DFT results

| crystal | space group | system | method | remark | result | measured |
|---|---|---|---|---|---|---|
| Y2Lu5GaN8 | P4/mmm | - | DFT-PBEsol | - | frequency of the lowest Γ-point optical mode (negative values denote imaginary frequencies) -205.7 cm-1 | - |
| open-framework Si (Si24) | - | under biaxial strain of -3% in the (100) plane | DFT-PBE | - | energy relative to the unstrained structure 24.45 meV per atom; mean biaxial stress (tension positive) -6.084 GPa | - |
| Mn2NiAuSb2 | R3m | at 8 GPa | LAK | - | net magnetization 1.5 μ_B/atom | - |
| tetragonal ordered WGe<sub>0.5</sub>Si<sub>1.5</sub> | I4<sub>1</sub>md, No. 109 | -1% uniaxial deformation along [001] | DFT (r2SCAN) | doubtful | DOS near E<sub>F</sub> (about ±0.4 eV) 0.112 states/eV per atom | - |
| tetragonal ordered AlAs<sub>0.5</sub>Sb<sub>0.5</sub> | P-4m2, No. 115 | - | DFT (LDA) | - | transverse acoustic velocity v<sub>T</sub> in polycrystalline form 2.904 km/s; Debye characteristic temperature from elastic data 326.9 K | - |
| tetragonal Li<sub>2</sub>Ga<sub>5</sub> | P4/mbm, No. 127 | - | PET-OMAD-S (machine-learned potential) | - | K<sub>0</sub> 49 GPa | - |
| cubic perovskite YAlO<sub>3</sub> | - | 2 GPa | PET-OMat-S (machine-learned potential) | - | volume per atom 10 Å^3/atom | YAlO3 (P63/mmc) at ambient pressure: volume 12.34 Å³/atom (diffraction) |
| WMoS4 | P-6m2 | - | PBEsol+D3(BJ) | - | volume per atom 16 Å^3/atom | - |
| monoclinic TiTaVSi<sub>6</sub> | P2, No. 3 | - | DFT-PBEsol | - | DOS near E<sub>F</sub> (about ±0.2 eV) 0.299 states/eV per atom | - |
| rhombohedral Sc<sub>3</sub>BiO<sub>6</sub> | R3, No. 146 | +1% uniaxial deformation along [0001] | hybrid DFT (HSE06) | - | computed smallest valence-to-conduction band gap at the same k-point 4.235 eV | - |
| orthorhombic Tm<sub>2</sub>FeC<sub>4</sub> | Ibam, No. 72 | - | DFT-PBE | - | volume per atom 12 Å^3/atom | - |
| tetragonal Mn<sub>2</sub>Fe<sub>2</sub>CoNi<sub>3</sub> | P4mm, No. 99 | 20 GPa | DFT-PBEsol | doubtful | DOS near E<sub>F</sub> (about ±0.2 eV) 1.168 states/eV per atom; spin polarization near the Fermi level -1.44 % | - |
| trigonal In<sub>3</sub>GaTe<sub>2</sub>Se<sub>2</sub> | P3m1, No. 156 | - | PBE+D3(BJ) | - | E<sub>f</sub> -0.4 eV/atom | - |
| MnFe2Co3 | Cmmm | - | DFT-PBE | - | net magnetization 2.3 μ_B/atom | - |
| monoclinic Ti<sub>2</sub>GeO<sub>6</sub> | C2, No. 5 | - | WC | - | E<sub>f</sub> -2.5 eV/atom | - |
| ilmenite LiNbO<sub>3</sub> | - | 8 GPa | PET-OMAD-S (machine-learned potential) | - | volume per atom 10 Å^3/atom | LiNbO3 (R-3) at ambient pressure: volume 11.26 Å³/atom (diffraction) |